First-principles data

We ran r²SCAN+D3(BJ) on ZrTiSnS6 in R3 and found that its cell volume per atom is 22 Å^3/atom.
When Sr4PdAu3 in Pmm2 (-0.75% axial strain in the [001] direction) is calculated with DFT-r2SCAN, the cell volume per atom is 29 Å^3/atom.
When Pd3Al in Fm-3m is calculated with rSCAN, the calculated electronic band gap is 0.0 eV.
When BeCdSnO4 in P-421m is calculated with DFT-HSE06, the calculated electronic band gap is 2.0 eV.
We ran DFT-PBEsol on Ta2Ir3Co3 in P-6m2 and found that its N(E) within ~0.2 eV of E_F is 0.741 states/eV per atom.
We ran HSEsol on NaLi2AgI4 in I-4 and found that its calculated electronic band gap is 4.1 eV.
When Rh5NiCu4 in P3m1 is calculated with SevenNet-0 (machine-learned potential), the single-crystal elastic constant C44 is 48.05 GPa, the Poisson's ratio from the Hill-averaged bulk and shear moduli is 0.371, the longitudinal wave velocity of the polycrystalline aggregate is 5.101 km/s, the isotropic aggregate V_S is 2.311 km/s and the Debye temperature from elastic wave velocities is 328.6 K.
When vanadium(IV) telluride in P63mc ((0001) in-plane biaxial strain of +1.5%) is calculated with BEEF-vdW (remark: doubtful), the elastic strain energy is 2.812 meV/atom and the average in-plane stress (σ_xx + σ_yy)/2 (tensile > 0) is 0.924 GPa.
We ran DFT-r2SCAN on Ti3Ni3GeSi2 in Imm2 (lattice parameters set to Ti3Pt3GeSi2 values) and found that its median energy of optical transitions is 2.399 eV.
When CsKH2Br4 in I422 is calculated with DFT-PBEsol, the average electron effective mass is 0.35 m0.
We ran WC on PtCoO2 delafossite (+1.5% axial strain in the [0001] direction) and found that its N(E) within ~0.2 eV of E_F is 0.226 states/eV per atom and its ⟨v_F⟩ is 5.147 10⁵ m/s.
We ran DFT-PBEsol on Hf2Cr3Fe in R-3m and found that its cell volume per atom is 14 Å^3/atom.
When Co7Ni in Fm-3m is calculated with DFT-PBEsol, the magnetic moment is 1.5 μ_B/atom.
When In3AlNAs3 in P3m1 ((0001) in-plane biaxial strain of -1.2%) is calculated with DFT-r2SCAN, the cell volume per atom is 23 Å^3/atom.
When AlB2N3 in C2/m (at 0.5 GPa) is calculated with revTPSS (remark: doubtful), the reciprocal of the direction-averaged inverse hole effective mass is 1.011 m0.
When Ba2PbZr3O9 in C2 (+3.6% biaxial strain in the (100) plane) is calculated with DFT-PBEsol, the reciprocal of the direction-averaged inverse hole effective mass is 1.175 m0, the elastic strain energy is 28.31 meV/atom and the average in-plane stress (σ_xx + σ_yy)/2 (tensile > 0) is 8.255 GPa.
We ran PET-OMAD-S (machine-learned potential) on LaTa2Ge2 in I4/mmm ((100) plane strained biaxially by +1.5%, remaining dimensions unchanged) and found that its elastic strain energy is 5.978 meV/atom and its average in-plane stress (σ_xx + σ_yy)/2 (tensile > 0) is 3.231 GPa.
When Fe7Ni2 in P-31m is calculated with DFT-r2SCAN, the N(E) within ~0.2 eV of E_F is 0.584 states/eV per atom, the spin polarisation in the vicinity of the Fermi level is -55.75 %, the single-crystal elastic constant C11 is 238.7 GPa, the single-crystal elastic constant C12 is 121.6 GPa, the single-crystal elastic constant C13 is 131.8 GPa and the single-crystal elastic constant C33 is 339.6 GPa.
When TaTi2O6 in P312 is calculated with SevenNet-l3i5 (machine-learned potential) (remark: without LO-TO splitting), the highest-frequency Γ mode without LO–TO splitting is 650 cm-1.
We ran DFT-HSE06 on CaCoSn2 in P4/nmm (under 6 GPa pressure) and found that its N(E) within ~0.2 eV of E_F is 0.423 states/eV per atom.
We ran DFT-r2SCAN on Fe2CoPt3 in Cmmm (under 20 GPa pressure) and found that its N(E) within ~0.4 eV of E_F is 0.603 states/eV per atom, its spin polarisation in the vicinity of the Fermi level is -49.62 % and its largest on-site spin moment is 3.217 μB.
When brownmillerite-type Sr2In2O5 ((100) plane strained biaxially by +1.6%, remaining dimensions unchanged) is calculated with DFT-PBEsol, the average electron effective mass is 0.28 m0.
We ran r²SCAN+rVV10 on CuAlOSe in P4/nmm (under 2 GPa pressure) and found that its N(E) within ~0.2 eV of E_F is 0.192 states/eV per atom.
We ran DFT-PBEsol on Sr2CdPBi in P21/m (remark: without LO-TO splitting) and found that its highest-frequency Γ mode without LO–TO splitting is 324 cm-1.
When CdAg3 in P63/mmc ((0001) in-plane biaxial strain of -1.5%) is calculated with CHGNet 0.3.0 (machine-learned potential), the cell volume per atom is 19 Å^3/atom.
We ran DFT-HSE06 on molybdic oxide-II ((001) plane strained biaxially by -1.5%, remaining dimensions unchanged) and found that its calculated direct gap E_g,dir is 3.911 eV and its median energy of optical transitions is 7.090 eV. In experiments on MoO3 (orthorhombic alpha-MoO3, Pnma), the smallest direct gap is 3.2 eV (nanostructure, diffuse reflectance spectroscopy).
We ran WC on CuBGeS4 in I-4 (remark: doubtful: it includes the strain energy of another functional's geometry) and found that its formation energy per atom is -0.4 eV/atom.
We ran DFT-HSE06 on spinel cadmium indium oxide (under 4 GPa pressure) and found that its calculated electronic band gap is 2.6 eV.
We ran HSE06+D3 on C2N2S3 in Pnma (at 2 GPa) and found that its lattice parameter along the a axis is 9.778 Å, its lattice parameter b is 12.35 Å, its lattice parameter c is 4.050 Å, its D_calc is 2.012 g/cm^3, its average distance from each atom to its closest neighbor is 1.432 Å and its smallest first-neighbour distance of sulfur is 1.672 Å. In experiments on C2N2S3 (Pnma), a = 10.06, b = 12.715, c = 4.24 Å (diffraction, on the paper's own axes).
When MgZn3SSe3 in P3m1 is calculated with DFT-r2SCAN, the cell volume per atom is 23 Å^3/atom.
We ran DFT-PBEsol on CsClF6 in R-3m and found that its Debye temperature from elastic wave velocities is 128.1 K.
When Fe3Mn2Ni5 in P3m1 is calculated with DFT-r2SCAN, the N(E) within ~0.2 eV of E_F is 0.805 states/eV per atom, the spin polarisation in the vicinity of the Fermi level is -42.00 % and the largest on-site spin moment is 3.234 μB.